Simulation summary

According to r2SCAN+rVV10, monoclinic tin(II) oxalate (SnC₂O₄) (C2/c, #15) ((001) biaxial strain, ε = -0.5%) (remark: doubtful) has an electron effective mass m* of 3.98 m0.

At the DFT (LDA) level, orthorhombic C1 Cr1 N1 Ti3 (Amm2, #38) (↑↑↓ spin order) shows a DOS within ~0.4 eV of E_F of 0.600 states/eV per atom, a spin polarization near the Fermi level of -0.22 %, a maximum site-projected spin moment of 0.247 μB and an energy relative to the ferromagnetically initialized state of -1.053 meV per Cr atom.

At the HSE06+BSE level, hexagonal xenon (Xe) (P6₃/mmc, #194) (P = 2 GPa) shows a binding energy of the lowest Q = 0 exciton of 0.751 eV, an energy of the first bright exciton of 6.778 eV and a n at 589 nm including e–h interaction of 1.789. Measurements on Xe (fcc, Fm-3m) at ambient pressure find an exciton binding energy of 1.02 eV (Wannier series Rydberg from n>1 states; n=1 exciton deviates, exciton series spectra). Measurements on Xe (solid, Fm-3m) at ambient pressure find a refractive index of 1.485 (at 589 nm, 80 K).

According to PBEsol+U, tetragonal barium chromate (BaCrO₄) (I4₁/a, #88) (-1% [100] uniaxial strain) has a calculated minimum vertical band gap of 2.735 eV. Experiment gives unstrained BaCrO4 (Pnma) a band gap of 2.6 eV.

At the LAK level, tetragonal Al4 Nb1 Ru5 (P4/mmm, #123) (P = 3 GPa) shows a DOS within ~0.2 eV of E_F of 0.551 states/eV per atom.

At the WC level, tetragonal Au4 Pb1 (I4/mmm, #139) shows a calculated bandgap energy of 0.00 eV.

According to DFT-HSE06, tetragonal Au1 P1 Sr1 (I4̄m2, #119) has a calculated bandgap energy of 0.00 eV.

According to DFT-PBEsol, Ba3ZnS4 (R-3c) has an elastic stiffness coefficient c33 of 76.41 GPa, an elastic stiffness coefficient c44 of 19.06 GPa, a Poisson's ratio (Voigt–Reuss–Hill average) of 0.272, an isotropic aggregate V_P of 4.162 km s⁻¹, a transverse elastic wave velocity in the polycrystal of 2.329 km s⁻¹ and an elastic Debye temperature θ_D of 254.2 K.

According to DFT-r2SCAN, tetragonal Ag1 Sr5 (P4/mmm, #123) ((100) biaxial strain, ε = -1%) has a c-axis length of 16.52 Å, a crystal density of 3.303 g/cm³, an avg. NN distance r_NN of 3.734 Å, a distance from strontium to the closest atom in its first coordination shell of 3.418 Å, a d_max from Sr to its first coordination shell of 4.324 Å and a lattice strain Δd/d_0 of the (100) planes of 0.348 %.

According to r2SCAN+rVV10, Sc2Ir4SnGe (P4/nmm) has a ΔH_f of -0.74 eV atom⁻¹.

At the DFT-PBEsol level, tetragonal La2 Ni4 P3 (I4̄m2, #119) shows a ΔH_f of -1.01 eV atom⁻¹.

According to DFT-PBEsol, cubic Mn4 Sc1 Ti1 (F4̄3m, #216) (noncoplanar tetrahedral spin state) has a DOS within ~0.2 eV of E_F of 1.507 states/eV per atom, a maximum site-projected spin moment of 0.022 μB and an E − E(FM start) of 4.408 meV per Mn atom.

According to r2SCAN+D3(BJ), C13H16Ru (P-1) (at 8 GPa) has a V/N of 6.5 A^3/atom. When C13H16Ru (P-1) at ambient pressure is measured, the volume is 8.54 Å³/atom (100 K, diffraction).

According to mBEEF, corundum-type vanadium sesquioxide (R3̄c, #167) has a ΔH_f of -2.66 eV atom⁻¹. Experiment gives it a formation enthalpy of -1219 kJ/mol (298 K).

According to HSE06+BSE, tetragonal Al2 La1 Lu1 O6 (P4/mmm, #123) (P = 12 GPa) has a n at 589 nm including e–h interaction of 2.162.

According to DFT-PBEsol, Ta3VMn4Co8 (Pm-3m) (+0.5% biaxial strain in the (111) plane) has a DOS within ~0.4 eV of E_F of 0.783 states/eV per atom, a spin polarization near the Fermi level of 22.27 %, a maximum site-projected spin moment of 3.233 μB, an E_strain of 0.783 meV per atom and a ⟨σ_∥⟩ (tension positive) of 2.025 GPa.

At the PET-OMat-S (machine-learned potential) level, orthorhombic ordered Cd₀.₅Hg₀.₅S (Pna2₁, #33) ((001) biaxial strain, ε = -1.5%) shows a V/N of 26.1 A^3/atom.

At the BLYP level, rhombohedral Al4 Pt1 Ru3 (R3̄m, #166) ((0001) biaxial strain, ε = +1.5%) (remark: doubtful: the average over energy may be far from the value at the Fermi level itself, and can even change the other way) shows a DOS within ~0.2 eV of E_F of 0.337 states/eV per atom.

According to DFT-r2SCAN, tetragonal Se2 Sn1 Zn1 (I4̄2d, #122) (remark: doubtful: it relaxed to a cell whose proportions differ from the given one's by over 8%) has a V/N of 26.3 A^3/atom.

According to DFT (LDA), tetragonal C1 Ca1 Ru1 (P4/nmm, #129) (P = 1.5 GPa) has a DOS within ~0.2 eV of E_F of 0.442 states/eV per atom.

According to WC, Rh4Ga3Ge (R3) has a DOS within ~0.2 eV of E_F of 0.555 states/eV per atom.

At the rVV10 level, C12H16CdN2Se8 (C2/m) (remark: without LO-TO splitting) shows a highest optical phonon frequency at Γ of 3112 cm-1.

According to DFT-r2SCAN, rhombohedral Fe1 O6 Pb2 Sn1 (R3̄, #148) (ordered R3̄ structure with 0% unlike-atom pairs) has a magnetic moment of 0.40 μB/atom.

At the DFT-r2SCAN level, tetragonal ordered Hf₀.₄Zr₀.₆N (I4/mmm, #139) shows a V/N of 11.8 A^3/atom.

At the HSE12s level, tetragonal Hf1 S4 V1 (I4̄, #82) (spins antiparallel between neighbouring (101) planes) shows a magnetic moment of 0.00 μB/atom.

At the EAM (force field) level, orthorhombic nickel trialuminide (NiAl₃) (Pmmm, #47) ((001) biaxial strain, ε = +0.8%) shows a lowest ω_opt(Γ) (< 0 if imaginary) of 148.8 cm-1.

According to PET-MAD-S 1.6 (machine-learned potential), cubic Ca1 F6 Hg1 Rb2 (Fm3̄m, #225) has an isotropic aggregate V_P of 4.107 km s⁻¹, a transverse elastic wave velocity in the polycrystal of 1.987 km s⁻¹ and an elastic Debye temperature θ_D of 253.1 K.

At the MACE-MPA-0 (machine-learned potential) level, monoclinic Be3 Cd5 S7 Te1 (Cm, #8) (-2% [010] uniaxial strain) shows an E_strain of 1.552 meV per atom and a uniaxial stress (tension positive) of -1.127 GPa.

According to r2SCAN+D3(BJ), monoclinic ordered CuVSe₁.₅S₁.₅ (Pm, #6) has a V/N of 17.8 A^3/atom.

At the DFT-PBEsol level, rhombohedral Al1 B2 O6 Y1 (R3̄, #148) shows a V/N of 9.7 A^3/atom.

At the WC level, tetragonal B4 Cr1 Cu1 Nb4 (P4/m, #83) shows a DOS within ~0.2 eV of E_F of 0.253 states/eV per atom.

At the HSE12s level, orthorhombic Co5 Ir1 Sc6 (Cmmm, #65) (+4.5% [001] uniaxial strain) shows a magnetic moment of 0.17 μB/atom.